Computed values

[r2SCAN0] Ca2F12Li2NdY (P3, #143) (remark: 4f levels left out): calculated band-gap energy = 11.7 eV
[r2SCAN] Rh2Se4Sr (P2_1/m, #11): calculated smallest valence-to-conduction band separation at the same k-point = 1.07 eV
[r2SCAN+rVV10] HfO7Ta2 (Pna2_1, #33): atomic volume = 11 Å3/atom
[r2SCAN+rVV10] O7PTmW (R-3m, #166): atomic volume = 15 Å3/atom
[r2SCAN+rVV10] Te5VY2 (C2/m, #12): largest atomic magnetic moment = 2.52 μB, saturation magnetization = 0.00 T, energetic preference for ferromagnetism over the lowest-lying alternative ordering = -31 meV per magnetic atom
[r2SCAN+rVV10] La2O7W (C2/c, #15): atomic volume = 14 Å3/atom
[r2SCAN+U+rVV10] GeW2O7 (P4/nmm): formation enthalpy = -1.8 eV atom⁻¹
[r2SCAN+rVV10] S2TeZn3 (P3_1, #144): atomic volume = 22 Å3/atom
[HSE06, with r2SCAN's spin-orbit correction] BeCdSe2 (I-42d, #122), light: 450, lifetime: 1, gap: HSE06, bands: semilocal: calculated energy gap of the cell's light-absorbing material = 2.72 eV
[r2SCAN+U] Fe2Mo3O8 (P6_3mc, #186): largest atomic magnetic moment = 3.45 μB, saturation magnetization = 0.00 T, energetic preference for ferromagnetism over the lowest-lying alternative ordering = -8 meV per magnetic atom [lab value: ordered moment 4.61 μB (hexagonal polar, for Fe, 1.7 K, neutron powder diffraction)]
[r2SCAN] Co2Si (I4/mcm, #140): formation enthalpy = -0.2 eV atom⁻¹ [lab value: Co2Si (Pnma): formation enthalpy -27.6 kcal/mol (298 K, listed as formation energy)]
[HSEsol] CsLi3S4Ti (R3m, #160): total magnetic moment per atom = 0.0 μ_B/atom